DFT results

We ran DFT-PBEsol on In2Al5As4Bi3 (R3m) and found that its volume is 28.0 Å^3/atom.

We ran r2SCAN+D3(BJ) on V2Mg2O7 (C2/m) and found that its volume is 11.9 Å^3/atom. As measured, V2Mg2O7 (P-1) has a volume of 12.13 Å³/atom (diffraction).

When Sc2GeSe (R-3m) is calculated with MACE-MPA-0 (machine-learned potential), the formation enthalpy is -1.25 eV/atom.

We ran DFT-r2SCAN on Cd6STe5 (C222) and found that its volume is 33.4 Å^3/atom.

When HfPd3 (Pm-3m) is calculated with HSEsol, the lowest optical phonon frequency at Γ (imaginary shown as negative) is 112.2 cm^-1.

We ran DFT-r2SCAN on Li2RbPSe3S (Cm) and found that its hole effective mass mh* harmonically averaged over directions is 1.225 m_e, its maximum phonon frequency at Γ (simulation cell) is 520.4 cm^-1 and its alloy formation enthalpy from the I-42m parent compounds Li2RbPS4 and Li2RbPSe4 is 2.534 meV/atom.

We ran DFT-PBEsol on AlYAg (P6_3/mmc) and found that its compression modulus is 80 GPa.

When Sn5Si7 (Cm) is calculated with DFT-PBEsol, the electronic DOS in a window of about ±0.4 eV centered on the Fermi energy is 0.134 states/eV per atom.

When Y4SiGeS2 (I-4m2) is calculated with SCAN+rVV10, the formation enthalpy is -1.71 eV/atom.

We ran PET-MAD-S 1.6 (machine-learned potential) on LiBrF2 (P63/mmc) and found that its formation enthalpy is -1.79 eV/atom.

When Zn2Ti3Si (P4/mmm) is calculated with LAK, the electronic DOS in a window of about ±0.2 eV centered on the Fermi energy is 0.811 states/eV per atom.

We ran rev-vdW-DF2 on ordered MgP0.5Sb1.5 (Cmc2_1) and found that its volume is 31.4 Å^3/atom.

We ran rigid-ion Morse (force field) on GeO2 (Pa-3) and found that its volume is 8.9 Å^3/atom. In the lab, GeO2 (P42/mnm) shows a volume of 9.26 Å³/atom (diffraction).

When HfZrNbN3 (P63mc) is calculated with DFT-PBEsol, the formation enthalpy is -1.67 eV/atom.

When 1T-TaSe2 (P-3m1) is calculated with r2SCAN+D3(BJ), the electronic DOS in a window of about ±0.2 eV centered on the Fermi energy is 0.510 states/eV per atom and the mean Fermi speed is 5.289 10⁵ m/s.

We ran DFT (LDA) on SnAg2CdTe4 (I-42m) (remark: without LO-TO splitting) and found that its ω_max(Γ) is 182 cm^-1.

We ran r2SCAN-L on ordered Ba0.5Sr0.5F (R-3m) (under biaxial strain of +3% in the (0001) plane) and found that its volume is 29.2 Å^3/atom.

We ran DFT-r2SCAN on SnPdBaSi2 (I4mm) (remark: without LO-TO splitting) and found that its ω_max(Γ) is 279 cm^-1.

We ran DFT-HSE06 on VHfSi2O7 (C2) and found that its shortest Si–X distance (X in the first shell) is 1.601 angstrom and its maximum first-shell bond length around silicon is 1.634 angstrom.

We ran DFT-HSE06 on Sr4BaN2S2 (C2/m) and found that its formation enthalpy is -1.22 eV/atom.

We ran DFT-PBEsol on AgCr4NiS8 (F-43m) (remark: doubtful) and found that its formation enthalpy is -0.62 eV/atom.

When WZn2CdAs4 (I-42m) is calculated with DFT-PBEsol (remark: without LO-TO splitting), the ω_max(Γ) is 273 cm^-1.

We ran rMS-RPBEl on MgAs2O6 (C2/m) and found that its volume is 13.4 Å^3/atom.

When In3GaP2As2 (P3m1) is calculated with mBEEF, the volume is 25.9 Å^3/atom.